First-principles data

Sb2SeTe2 (space group R3m), sheet, 2 layers by optB88-vdW → calculated energy band gap 0.4 eV [lab value: bulk Sb2SeTe2 (alloy, R-3m): band gap = 0.38 eV (4.2 K, infrared transmission)]
moncheite (platinum ditelluride) by AM05 → calculated energy band gap 0.0 eV [lab value: PtTe2 (1T monolayer, P-3m1): band gap = 0.51 eV (monolayer, film, scanning tunneling spectroscopy)]
LaAlGe (space group I41md), (110) surface, 7.7 Å film by PBE → calculated energy band gap 0.0 eV [lab value: bulk LaAlGe (I41md): band gap = 0 eV (a metal, no gap)]
zinc-blende InP (space group F-43m), (110) surface, 12.6 Å film by HSE06@PBE → calculated energy band gap 1.6 eV [lab value: bulk InP (F-43m): band gap = 1.35 eV (300 K)]
MoSn<sub>6</sub>W<sub>2</sub> (space group C222, orthorhombic) by vdW-DF-cx (remark: doubtful: the gap is so narrow that the bands may be crossed or inverted) → calculated energy band gap 0.1 eV
MoO<sub>6</sub>W (space group P4cc, tetragonal) by PBEsol → calculated energy band gap 0.8 eV
Li<sub>2</sub>N<sub>8</sub>Pd<sub>3</sub>S (space group R-3m, rhombohedral) by RPBE → calculated energy band gap 0.0 eV
GeSi3 (space group C2/m), (100) surface, 19.0 Å film, hydrogen-capped by GLLB-SC → calculated energy band gap 1.3 eV